Computed values

crystal, symmetry, case, measured, theory, volume [Å³ per atom]
WNbSiGe, Pmm2, -, -, GGA-PBEsol, 16
Au₅Sn, R32, pressurized to 10 GPa, Au5Sn (R32) at ambient pressure: volume 17.88 Å³/atom (diffraction), HSE, 17
Ta₂ZrCN₂, P3m1, -, -, r²SCAN, 11
KPH₂, Imm2, -, -, r²SCAN, 20
WSi₂, Fddd, -, WSi2 (I4/mmm): volume 13.48 Å³/atom (diffraction), GGA-PBEsol, 13
Ga₄AlAsSb₄, R3m, -, -, r²SCAN, 28
Co4Ni2Al5In, I4/mmm, -, -, GGA-PBEsol, 12
Pb₂Si₅C, Cmm2, -, -, GGA-PBEsol, 21
ZrAsSe, Immm, -, -, r²SCAN, 21
BaSrW₂O₈, I4̄, -, -, WC, 16
ScAl₂N₃, I4̄m2, -, -, SevenNet-0 (machine-learned potential), 12
Hf2AlC, R-3m, -, -, PET-OMat-S (machine-learned potential), 17
Cs2CdHgSb2, P-6m2, -, -, SCAN, 40
RbKZnO₂, I4mm, -, -, PET-MAD-S 1.6 (machine-learned potential), 21
SrCu₂Al, C2/m, -, -, GGA-PBEsol, 21
BaPbCdO₂Br₂, Cm, -, -, GGA-PBEsol, 24
La₄Y₂SnSiC₂, I4/mmm, -, -, PET-MAD-S 1.6 (machine-learned potential), 26
AlGa₃N₄, P4̄3m, -, -, PET-MAD-S 1.6 (machine-learned potential), 11
cuprite (Cu₂O), -, -, volume 12.96 Å³/atom (diffraction), vdW-DF3-opt1, 13
K₂AsF₅, I4mm, -, -, HSE, 18
Ga₂AlSb₃, F222, -, -, BEEF-vdW, 25
PtSe2, Fd-3m, -, PtSe2 (P-3m1): volume 20.18 Å³/atom (diffraction), PET-OMAD-S+D3(BJ) (machine-learned potential), 21
Cs₂LiTlCl₆, Fm3̄m, -, -, GGA-PBEsol, 27
BNbO₄, F4̄3m, -1% equibiaxial strain in (001), unstrained BNbO4 (I41/amd): volume 8.81 Å³/atom (diffraction), SevenNet-0 (machine-learned potential), 19
Cd₇ZnTe₈, P3m1, -, -, r²SCAN, 34
YSc₂InN, P4/mmm, -, -, r2SCAN+D3(BJ)-ATM, 19
SrMgAl₄, P6/mmm, -, -, r2SCAN+SOC, 22
A-La₂O₃, -, +2.4% equibiaxial strain in (101̄0), unstrained La2O3 (Ia-3): volume 18.62 Å³/atom (diffraction), r²SCAN, 17
SnGe₂SiTe₈, P4̄, -, -, PET-MAD-S 1.6 (machine-learned potential), 36
Au₂Ge₂BiSb, Pm, -, -, HSE, 23
Cd₂AsI, I4̄2d, -, -, GGA-PBEsol, 33
MnCo₂Ga₃, P4/mmm, -1.2% equibiaxial strain in (110), -, r2SCAN+rVV10, 12